DFT results

Formula  Symmetry  System  Functional  Remark  Result  measured
Zr₄Ir₄Si₃Ge  Pm, no. 6  uniaxial strain ε = -3% along [100]  r²SCAN  -  density of states within about 0.4 eV of the Fermi level 0.517 states/eV per atom; energy relative to the unstrained cell 12.52 meV/atom; uniaxial stress, positive in tension -8.201 GPa  -
CsLiHgTe₂  I-4m2, no. 119  -  PET-MAD-S 1.6 (machine-learned potential)  -  bulk modulus 19 GPa  -
HfTiSi  P4/nmm  -  r²SCAN  -  volume 17.7 Å³ per atom  -
Ca₂CrO₃I  P4/nmm, no. 129  -  LDA  without LO-TO splitting  highest zone-center phonon frequency 732 cm⁻¹  -
Mn4Fe3Ni  P-4m2  -  SevenNet-l3i5 (machine-learned potential)  -  formation energy -0.01 eV per atom  -
C₂N₂  Pbca, no. 61  (001) plane strained biaxially by +2%, remaining dimensions unchanged  LDA  -  calculated band gap 4.79 eV  -
ZrMo₃  Immm, no. 71  -  LDA  -  density of states within about 0.2 eV of the Fermi level 0.631 states/eV per atom; mean Fermi velocity 5.859 10⁵ m/s  -
Li₂CdSiTe₄  I-42m, no. 121  -  PBEsol+D3(BJ)  -  elastic Debye temperature 171.0 K  -
molybdite (MoO₃)  -  -  HSE06+BSE  -  binding energy of the lowest direct exciton 1.108 eV; energy of the lowest bright exciton 2.981 eV; refractive index at 589 nm with excitons 2.491  refractive index 2.3
TlPbBr₃  Pm-3m, no. 221  -  N12-SX  -  calculated smallest direct gap 2.260 eV  -
Pd₂AgSb  P4/mmm, no. 123  -  GGA-PBEsol  -  elastic constant C13 144.7 GPa; elastic constant C33 156.1 GPa; elastic constant C44 57.52 GPa; Poisson's ratio (Hill average) 0.423; longitudinal speed of sound in a polycrystal 3.942 km/s; transverse speed of sound in a polycrystal 1.441 km/s  -
Ta₃Co₃Cu₄  P3m1, no. 156  -  MACE-MPA-0 (machine-learned potential)  -  formation energy 0.27 eV per atom  -
NiSn₈  P-62m, no. 189  -  GGA-PBEsol  -  volume 24.7 Å³ per atom  -
GaBr₂I  C2/m, no. 12  under 4 GPa pressure  optB88-vdW  doubtful  mean electron effective mass 0.47 electron masses  -
MnRhPdGa  F-43m  -  LDA  -  net magnetic moment 1.06 μB per atom  -
NbPt2S4Te2  C2/m  on the lattice of VPt2S4Te2  rev-vdW-DF2  -  calculated band gap 0.00 eV  -
LaLuO₃  P3m1, no. 156  uniaxial strain ε = +1.5% along [11-20]  HSE06@PBE  -  calculated smallest direct gap 6.263 eV  LaLuO3 (Pnma): optical gap 5.6 eV (at an unstated temperature, on a single crystal)
Cr₂Ir  Cmcm, no. 63  biaxial ε∥ = -1.5%, (001) plane  r²SCAN  doubtful: the average over energy may be far from the value at the Fermi level itself, and can even change the other way  density of states within about 0.2 eV of the Fermi level 1.133 states/eV per atom  -
Ba₄Hg₂AsP₃  P1, no. 1  ordered Cm structure with 31% unlike-atom pairs  GGA-PBEsol  doubtful: it relaxed to a cell whose proportions differ from the given one's by over 8%  energy relative to the Cm order with 44% unlike pairs 7.932 meV/atom  -
Hf₅Ta  P-62m, no. 189  -  GGA-PBEsol  -  volume 20.9 Å³ per atom  -
Cu₂CrSe₄  Ama2, no. 40  -  rev-vdW-DF2  -  density of states within about 0.4 eV of the Fermi level 0.607 states/eV per atom; spin polarisation near the Fermi level 23.49 %; largest spin moment on one atom 1.365 μB; energy relative to the I-42m order 140.1 meV/atom  -
LuBiC3N6  R3  -  HSE06+BSE  doubtful  binding energy of the lowest direct exciton 0.776 eV; energy of the lowest bright exciton 3.232 eV; onset of strong absorption (10 per μm) 3.117 eV; reflectance at 589 nm 17.47 %; refractive index at 589 nm 2.436  -
PbMgS2  I-42d  -  HSE  -  lattice constant a 6.253 Å; lattice constant c 11.62 Å; density 4.321 g/cm³; mean distance to the nearest neighbour 2.560 Å  -
La₃Ru₂Sn₃  C2/m, no. 12  -  r²SCAN  -  density of states within about 0.2 eV of the Fermi level 0.549 states/eV per atom; shear modulus (Hill average) 33.94 GPa; Young's modulus (Hill average) 87.51 GPa; Poisson's ratio (Hill average) 0.289; longitudinal speed of sound in a polycrystal 3.839 km/s; transverse speed of sound in a polycrystal 2.091 km/s  -
C6H5FN2  P-1  -  r²SCAN+D3(BJ)  doubtful  mean electron effective mass 5.38 electron masses  -
Nb5Co2  I4/mmm  -  r²SCAN  -  volume 15.8 Å³ per atom  -
Sc₃Sb₂Te  C2/m, no. 12  C2/m ordering  MACE-MPA-0 (machine-learned potential)  -  shear modulus (Hill average) 39.57 GPa; Young's modulus (Hill average) 98.11 GPa; highest zone-centre vibration of the computed cell 197.1 cm⁻¹; energy relative to the Immm order -1.481 meV/atom; Poisson's ratio (Hill average) 0.240; longitudinal speed of sound in a polycrystal 4.604 km/s  -
In3GaTeS3  Pm  +1% biaxial strain in the (001) plane  r²SCAN  -  longest distance from Ga to its first shell of neighbours 2.700 Å; strain normal to the (001) plane -0.321 %  -
RhNiAgTi₃  Amm2, no. 38  -  GGA-PBEsol  -  volume 14.7 Å³ per atom  -
K2PbTa2O7  I4/mmm  -  SevenNet-0 (machine-learned potential)  -  lowest optical phonon at the zone centre (negative if imaginary) -75.70 cm⁻¹  -
FePd₃  Pmmn, no. 59  up-down-up-down spin configuration  WC  -  net magnetic moment 0.00 μB per atom  FePd3 (Cu3Au type, Pm-3m): saturation moment per atom 1 μB (approximate value)
Pt₂CuZn  Fm-3m, no. 225  -  GGA-PBEsol  -  density of states within about 0.2 eV of the Fermi level 0.178 states/eV per atom; mean Fermi velocity 9.598 10⁵ m/s; shear modulus (Hill average) 64.95 GPa; Young's modulus (Hill average) 177.2 GPa; energy relative to the I4/mmm structure 5.99 meV/atom; Poisson's ratio (Hill average) 0.364  -